Within B1WC, intermetallic SrMgIn2 (No. 225) is found to have a cell volume per atom of 26.4 A^3/atom.
Within MS-PBEl, the scandium tin nitride Sc2SnN (No. 166) is found to have a cell volume per atom of 17.2 A^3/atom.
the barium calcium magnesium telluride BaCaMgTe3 (No. 63) was studied in PET-OMat-S (machine-learned potential), where its cell volume per atom equals 35.4 A^3/atom.
Within SevenNet-0 (machine-learned potential), the strontium palladium aluminum silicide SrPdAlSi2 (No. 119) is found to have a cell volume per atom of 19.2 A^3/atom.
full-Heusler TiPd2Sn was studied in r2SCAN meta-GGA, where its cell volume per atom equals 16.5 A^3/atom.
Within DFT (PBEsol), In2Al2As3Bi (No. 38) is found to have a cell volume per atom of 27.5 A^3/atom.
Sr2Ag4Ga2SnSi (No. 5) was studied in r2SCAN+D3(BJ)-ATM, where its cell volume per atom equals 22.1 A^3/atom.
Within r2SCAN+rVV10, GaGeS (No. 166) is found to have a cell volume per atom of 22.1 A^3/atom.
Within rSCAN, intermetallic TaRhCo (No. 194) (+3% (0001) biaxial strain) is found to have a cell volume per atom of 14.2 A^3/atom.
beta-lead dioxide (No. 136) (+1.2% (100) biaxial strain) was studied in HSE12s, where its cell volume per atom equals 13.6 A^3/atom. As measured, unstrained PbO2 (P42/mnm) has a volume of 13.87 Å³/atom (diffraction).
Within PET-MAD-S 1.6 (machine-learned potential), hafnon (hafnium silicate) is found to have a cell volume per atom of 10.8 A^3/atom. In the lab, it shows a volume of 10.73 Å³/atom (diffraction).
Within PET-OMat-S (machine-learned potential), intermetallic Ca4La4IrRu (No. 139) is found to have a cell volume per atom of 36.8 A^3/atom.
TiS2 (titanium disulfide) (No. 14) was studied in SCAN+rVV10, where its cell volume per atom equals 17.7 A^3/atom. In experiments on TiS2 (C2/m), the volume is 39.12 Å³/atom (diffraction).
YRhPO (No. 129) was studied in DFT (PBEsol), where its cell volume per atom equals 15.1 A^3/atom.
Ta3W2Nb (P4/mmm) was studied in rev-vdW-DF2, where its cell volume per atom equals 17.1 A^3/atom.
Within HSE06 hybrid DFT, intermetallic Fe2Pt3Mn (No. 12) (remark: not the ground state) is found to have a cell volume per atom of 14.8 A^3/atom.
Within SevenNet-l3i5 (machine-learned potential), antifluorite rubidium oxide is found to have a cell volume per atom of 27.0 A^3/atom. In experiments on Rb2O (Fm-3m), the volume is 25.52 Å³/atom (diffraction).
Within Stillinger-Weber (force field), ordered CdS0.4Se0.6 (No. 160) is found to have a cell volume per atom of 26.5 A^3/atom.
K6Au2IBr3 (C2) was studied in DFT (PBEsol), where its cell volume per atom equals 36.9 A^3/atom.
Within DFT (PBEsol), ordered Sn0.25Si0.125Ge0.625 (No. 8) is found to have a cell volume per atom of 25.1 A^3/atom.
the sodium indium selenide NaInSe2 (No. 122) was studied in r2SCAN meta-GGA, where its cell volume per atom equals 30.4 A^3/atom. Experimentally, NaInSe2 (R-3m) has a volume of 23.79 Å³/atom (diffraction).
Within r2SCAN+rVV10+SOC, intermetallic Zr3Au2In (No. 123) is found to have a cell volume per atom of 20.0 A^3/atom.
Within r2SCAN meta-GGA, the francium thallium niobium sulfide FrTl2NbS4 (No. 121) (+0.8% [110] uniaxial strain) is found to have a cell volume per atom of 32.6 A^3/atom.
the tantalum molybdenum arsenide TaMoAs2 (No. 44) was studied in DFT (PBEsol), where its cell volume per atom equals 16.4 A^3/atom.
Within DFT (PBEsol), intermetallic HfTi2Pt4Bi4 (No. 121) is found to have a cell volume per atom of 23.1 A^3/atom.
Within LC-ωPBE, Cu2GaBS4 (I-4) (+3% uniaxial strain along [100]) is found to have a cell volume per atom of 16.1 A^3/atom.
SrTl (Pm-3m) was studied in DFT (PBEsol), where its cell volume per atom equals 32.6 A^3/atom. Experiment gives it a volume of 32.92 Å³/atom (diffraction).
Within SevenNet-l3i5 (machine-learned potential), ZrSiO4 (I-4m2) is found to have a cell volume per atom of 24.1 A^3/atom. When ZrSiO4 (I41/amd) is measured, the volume is 10.90 Å³/atom (diffraction).
ZnCd2HgS3Se (No. 6) was studied in Stillinger-Weber (force field), where its cell volume per atom equals 24.3 A^3/atom.
the hafnium tin oxide Hf3SnO8 (No. 215) was studied in r2SCAN meta-GGA, where its cell volume per atom equals 11.1 A^3/atom.
HgZn3STe3 (No. 156) (+1.6% (10-10) biaxial strain) was studied in MACE-MPA-0 (machine-learned potential), where its cell volume per atom equals 29.7 A^3/atom.
Within DFT (PBEsol), gray tin (tin) (+0.5% (110) biaxial strain) is found to have a cell volume per atom of 35.2 A^3/atom. In the lab, unstrained Sn (Fd-3m) shows a volume of 34.19 Å³/atom (diffraction).